DFT-r2SCAN predicts that cubic Heusler GeMn₃ has a net magnetic moment μ of 1.80 μB per atom. Experimentally, GeMn3 (D0_22, I4/mmm) has a saturation moment per atom of 0.23 μB (298 K, composition Mn3.4Ge).
HSEsol predicts that SiS₂ (silicon(IV) sulfide) [P6₂22] has a calculated electronic band gap of 3.13 eV.
SevenNet-l3i5 (machine-learned potential) gives Al₂LaLuO₆ [I-42m] a formation enthalpy of -3.28 eV atom⁻¹.
DFT-r2SCAN predicts that Zr2NbCN2 [Cm] (Cm order with 44% unlike pairs) has a formation enthalpy of -1.10 eV atom⁻¹.
DFT (LDA) gives AgIn3 [I4/mmm] (-1% biaxial strain in the (001) plane) a volume of 21.7 A^3/atom.
HSE06@PBE gives ordered Cd₀.₅Zn₀.₅S₀.₅Se₀.₅ [P3m1] (biaxially strained by +2% in the (0001) plane) a calculated minimum direct band gap of 1.474 eV. Experiment gives Cd0.5Zn0.5S0.5Se0.5 (wurtzite, P63mc) a band gap of 2.45 eV (film, 300 K, optical transmission).
r²SCAN+rVV10 predicts that ordered W₀.₃₇₅Mo₀.₆₂₅N [P-6m2] (at a pressure of 4 GPa) has a DOS near EF (about ±0.4 eV) of 0.358 states/eV per atom.
DFT-PBE gives Hf2Ta3MoC6 [Cm] a DOS near EF (about ±0.4 eV) of 0.320 states/eV per atom.
DFT-PBE predicts that SiO2 [P6222] (-0.5% uniaxial strain along [0001]) has a total energy per atom referenced to zero strain of 0.189 meV/atom and a longitudinal stress in uniaxial tension (+) or compression (−) of -0.505 GPa.
DFT-PBEsol predicts that Ge3S2Se [P-3m1] has an incompressibility of 70 GPa.
DFT-PBE predicts that CaO₆SnTi₂ [P4/mmm] has a volume of 12.0 A^3/atom.
DFT-PBEsol predicts that ordered Si₀.₅Sn₀.₅ [P6₃mc] (remark: doubtful: it includes the strain energy of another functional's geometry) has a formation enthalpy of 0.16 eV atom⁻¹.